Calculated properties

According to rev-vdW-DF2, GaBNP in P3m1 has a calculated band gap of 0.5 eV. According to HSE, HfZrRu2Sb2 in P-4m2 (-1.2% uniaxial strain along [110]) has a calculated band gap of 0.0 eV. At the SCAN+rVV10 level, Rh5Sn in Cmmm shows a calculated band gap of 0.0 eV. At the HSE level, ZnAl2ZrN4 in Pm shows a calculated band gap of 3.7 eV. According to HSE03, NiAs-type SnCu in P63/mmc (-2.4% biaxial strain in the (10-10) plane) has a calculated band gap of 0.0 eV. At the GGA-PBEsol level, TiVRu2Si4 in P4/mmm (on the lattice of TiVNi2Si4) shows a calculated band gap of 0.0 eV. According to r2SCAN+D3(BJ), BaMg2O3 in Immm (at 12 GPa) has a calculated band gap of 3.7 eV. At the HISS level, PbZnTe2 in P-4m2 shows a calculated band gap of 0.6 eV. In experiments on Al0.75Ga0.25N (alloy, wurtzite, P63mc), the band gap is 5.25 eV (film, 300 K, deep-UV photoluminescence). According to GW (G0W0 from HSE06), GaAl3N4 in Amm2 (-1% uniaxial strain along [100]) has a calculated band gap of 4.9 eV. According to HSE, double perovskite NaLa2TaO6 (+0.75% shear strain between [010] and [100]) has a calculated band gap of 5.7 eV. At the HSEsol level, LuCo2Ge2 in I4/mmm shows a calculated band gap of 0.0 eV. At the r²SCAN level, MgCdGe2P3As in P1 (+1.5% uniaxial strain along [010]) shows a calculated band gap of 1.5 eV. At the HSE level, Cs3RbAu2As2 in Pm shows a calculated band gap of 1.4 eV. At the r2SCAN+SOC level, Pb3SnS4 in C2/m (+1.5% biaxial strain in the (001) plane, other dimensions held) shows a calculated band gap of 0.0 eV. At the mBEEF level, Ba3GeSn2O9 in P-3m1 shows a calculated band gap of 0.9 eV. According to r2SCAN+rVV10, CrNb2CN2 in Immm has a calculated band gap of 0.0 eV. According to HSE, MgAl2HfO6 in R3 has a calculated band gap of 7.0 eV. At the HSE level, TaCuCo4 in F-43m shows a calculated band gap of 0.0 eV. At the r2SCAN-L level, KAg2SbSe4 in I-42m (-0.5% biaxial strain in the (100) plane) shows a calculated band gap of 0.3 eV. At the sX-LDA level, InSbS3 in C2/m shows a calculated band gap of 1.4 eV. At the HSE level, CaAlGa3 in I-4m2 shows a calculated band gap of 0.0 eV. According to SCAN, Hf3NbC4 in P4/mmm (on the lattice of Hf3ZrC4) has a calculated band gap of 0.0 eV. According to r2SCAN+D3(BJ), WNbS2Se2 in P-6m2 has a calculated band gap of 0.0 eV. According to AM05+SOC, AgCu in Pm-3m has a calculated band gap of 0.0 eV.